Task: estimate the HSE result for a (110)-oriented slab of PdMoV2 (thickness ~11 Å, Ni replacing the outermost Pd atoms).
Answer: work function Φ 4.38 eV

In experiments on V (Im-3m), the work function is 4.3 eV.
Q: What does MS-PBEl give for the (001) face of V [No. 223] (11.2 Å thick layer)?
A: The work function Φ is 4.18 eV.

Task: estimate the HSE result for the (110) face of Ru5Nb2Ti3 [No. 10] (11.2 Å thick layer).
Answer: work function Φ 3.63 eV

Task: estimate the r²SCAN+D4 result for the (10-10) face of AuNa2Rb3Sb2 [No. 166] (8.3 Å thick layer).
Answer: work function Φ 2.63 eV

Q: What does GGA-PBEsol give for a (100)-oriented slab of Ga3PtBa (thickness t ≈ 11 Å)?
A: The work function Φ is 3.61 eV.

Q: What does SOGGA give for the (11-20) face of SnAg2La [No. 194] (11.9 Å thick layer)?
A: The work function Φ is 3.69 eV.

Q: What does HISS give for the (0001) face of SnPd2Se3 [No. 164] (10.0 Å thick layer)?
A: The work function Φ is 4.83 eV.

Task: estimate the r²SCAN result for the (101) face of La4Ca3 [No. 139] (7.4 Å thick layer).
Answer: work function Φ 2.83 eV

Task: estimate the r²SCAN+rVV10 result for the (101) surface of IrCoGe4 [P4/mmm] (10.0 Å film).
Answer: work function Φ 4.92 eV

Task: estimate the r²SCAN result for the (010) face of CuNiZr2 [No. 11] (6.2 Å thick layer).
Answer: work function Φ 3.78 eV

Task: estimate the GGA-PBEsol result for the (10-10) face of Ag2IrY3 [No. 164] (4.3 Å thick layer).
Answer: work function Φ 3.13 eV

Q: What does GGA-PBEsol give for the (100) surface of Pd3In2As [Cmc21] (11.6 Å film) (remark: doubtful: the cells may differ in a second way, such as a distortion that only some of them made, so their differences needn't come from the stated change)?
A: The work function Φ is 4.31 eV.

Q: What does HSE give for the (001) surface of Sr4Sn2Bi5 [P2/m] (9.9 Å film)?
A: The work function Φ is 3.68 eV.

Task: estimate the HSE result for the (010) face of FeSc2C2 [No. 12] (9.2 Å thick layer) (remark: doubtful).
Answer: work function Φ 3.89 eV

Task: estimate the r²SCAN result for the (110) face of NiMoTiHf [No. 216] (8.8 Å thick layer).
Answer: work function Φ 4.35 eV

Task: estimate the HSE result for the (110) face of Pd4TaMg3 [No. 123] (10.3 Å thick layer).
Answer: work function Φ 4.03 eV

Task: estimate the LDA result for the (110) surface of CrTiZrN3 [I4mm] (8.7 Å film).
Answer: work function Φ 3.06 eV

Task: estimate the r²SCAN result for a (11-20) film of SrPtAs (about 11 Å thick (on the ordered crystal's own axes)).
Answer: work function Φ 3.73 eV

Task: estimate the rev-vdW-DF2 result for the (100) face of Bi2Y2Ba2S [No. 139] (10.3 Å thick layer).
Answer: work function Φ 2.76 eV

Task: estimate the BLYP result for a (110)-oriented slab of OsTaSb (~13 Å thick, indexed on the ordered crystal's axes, outermost Sb replaced by P).
Answer: work function Φ 3.56 eV

Task: estimate the HSE03 result for the (100) face of CoRu3Sc4 [No. 139] (11.1 Å thick layer).
Answer: work function Φ 3.93 eV

Q: What does r²SCAN give for the (100) face of MoNb6 [No. 12] (15.3 Å thick layer)?
A: The work function Φ is 3.92 eV.

Task: estimate the SCAN+rVV10 result for the (110) face of Mo3Ti [No. 225] (4.4 Å thick layer).
Answer: work function Φ 4.59 eV

Task: estimate the LDA result for the (110) face of NiY5Se4 [No. 87] (12.6 Å thick layer).
Answer: work function Φ 3.48 eV